Calculations on Hg2Pb2SeTe3 (R-3m, no. 166) (constrained to the Pb2Sn2SeTe3 lattice) with r²SCAN+rVV10 (remark: doubtful) yield a N(E) within ~0.2 eV of EF of 0.243 states/eV per atom. With hybrid DFT (HSE06), we obtain for In2Al3GaP4Sb2 (Cm) a calculated electronic band gap of 0.7 eV. With PET-MAD-S 1.6 (machine-learned potential), we obtain for V5Ti (P-3m1, no. 164) a compression modulus of 124 GPa. With hybrid DFT (HSE06), we obtain for BaMgSe2 (P4/mmm) a calculated electronic band gap of 1.1 eV. Calculations on Ta2NbC2Si (I4mm) with r²SCAN+SOC yield a N(E) within ~0.2 eV of EF of 0.214 states/eV per atom. With DFT (PBEsol), we obtain for spinel cadmium indate (remark: without LO-TO splitting) a highest optical phonon frequency at Γ of 581 1/cm. With SCAN, we obtain for ScMgNO (P4/mmm, no. 123) (uniaxial strain ε = -2.4% along [001]) an average volume per atom of 10 A^3/atom. Calculations on Sn7S5SeTe (R3m, no. 160) with DFT (PBEsol) (remark: without LO-TO splitting) yield a highest optical phonon frequency at Γ of 222 1/cm. Calculations on ZnCd2Al3Bi3Te3 (Cm) with DFT (PBEsol) yield a formation energy per atom of -0.1 eV per atom. With EAM (force field), we obtain for Co9TiTa2 (P-3m1, no. 164) a compression modulus of 195 GPa. Calculations on Sr4CuAu (P4/mmm) with LAK (remark: doubtful: it includes the strain energy of another functional's geometry) yield a formation energy per atom of -0.2 eV per atom. Calculations on L21 AlCo2Ta (biaxially strained by -0.75% in the (001) plane) with DFT (r2SCAN) yield a calculated electronic band gap of 0.0 eV. With SevenNet-0 (machine-learned potential), we obtain for CuNi4Ti (F-43m, no. 216) a vL (polycrystal) of 5.690 km s⁻¹, an isotropic aggregate VS of 2.688 km s⁻¹ and a θD^el of 394.1 K. With DFT (PBEsol), we obtain for TiHfCSb (P63mc, no. 186) (remark: without LO-TO splitting) a highest optical phonon frequency at Γ of 590 1/cm. With DFT (r2SCAN), we obtain for calcium telluride (P63/mmc, no. 194) (uniaxial strain ε = +0.5% along [1-100]) a mean transverse normal strain of -0.124 %. Calculations on Cs3Br2I (P-3m1, no. 164) with hybrid DFT (HSE06) yield a formation energy per atom of -1.9 eV per atom. Calculations on TiP (P-6m2) with DFT (PBEsol) yield a lowest ω_opt(Γ) (< 0 if imaginary) of 342.7 1/cm. With DFT (r2SCAN), we obtain for KCuCl2 (I-42d) (-1.5% biaxial strain in the (001) plane) a cell parameter a of 7.009 Å, a c-axis lattice parameter of 7.776 Å, a crystallographic density Dx of 3.017 g/cc, an avg. NN distance rNN of 2.509 Å, a minimum first-shell coordination distance d_min of Cl of 2.320 Å and a longest Cl–neighbour distance in the first coordination sphere of 2.320 Å. Calculations on SnRh2V (I4/mmm, no. 139) with DFT (r2SCAN) yield an average volume per atom of 15 A^3/atom. When SnRh2V (I4/mmm) is measured, the volume is 15.04 Å³/atom (diffraction). With MACE-MPA-0 (machine-learned potential), we obtain for B19 IrMo an average volume per atom of 15 A^3/atom. In the lab, it shows a volume of 14.64 Å³/atom (diffraction). With PET-OMat-S (machine-learned potential), we obtain for GaMoHf (I4mm, no. 107) a lowest ω_opt(Γ) (< 0 if imaginary) of 152.0 1/cm. With RPA@r²SCAN, we obtain for B1 gallium nitride an energy relative to wurtzite of 472.1 meV per atom. With DFT (r2SCAN), we obtain for Sr2Au4ZnAgAl4 (C2/m) (at 0.5 GPa) a lowest ω_opt(Γ) (< 0 if imaginary) of 46.51 1/cm. With DFT (r2SCAN), we obtain for RhNaF6 (R-3, no. 148) (remark: without LO-TO splitting) a highest optical phonon frequency at Γ of 647 1/cm. Calculations on MgB2SeS3 (Cm, no. 8) (biaxially strained by +0.75% in the (100) plane) with PET-OMat-S+D3(BJ) (machine-learned potential) yield an elastic strain energy of 0.679 meV per atom and an average in-plane stress (σxx + σyy)/2 (tensile > 0) of 0.849 GPa. With vdW-DF2, we obtain for SrCsCO3F (P-6m2, no. 187) (remark: without LO-TO splitting) a highest optical phonon frequency at Γ of 1330 1/cm. Calculations on TaWC2 (Pmm2, no. 25) with DFT (r2SCAN) yield a N(E) within ~0.2 eV of EF of 0.604 states/eV per atom and an average Fermi velocity of 3.741 10⁵ m/s. Calculations on Nb2Pt (I4/mcm) with r²SCAN+SOC yield a N(E) within ~0.2 eV of EF of 0.837 states/eV per atom. With SCAN0, we obtain for CaMg3O4 (Pmmm, no. 47) a calculated electronic band gap of 7.0 eV. Calculations on Sc3S2 (R-3m, no. 166) (uniaxial strain ε = +1.2% along [0001]) with SevenNet-l3i5 (machine-learned potential) yield an elastic strain energy of 0.746 meV per atom and an applied uniaxial stress (σ > 0 for tension) of 1.028 GPa. Calculations on Co3VS4 (P-43m, no. 215) with BEEF-vdW yield a formation energy per atom of -0.5 eV per atom. With SevenNet-0 (machine-learned potential), we obtain for SrPt3Si2 (P6/mmm) a second-order elastic constant C44 of 34.72 GPa, a νH of 0.419, a vL (polycrystal) of 3.918 km s⁻¹, an isotropic aggregate VS of 1.462 km s⁻¹ and a θD^el of 187.7 K.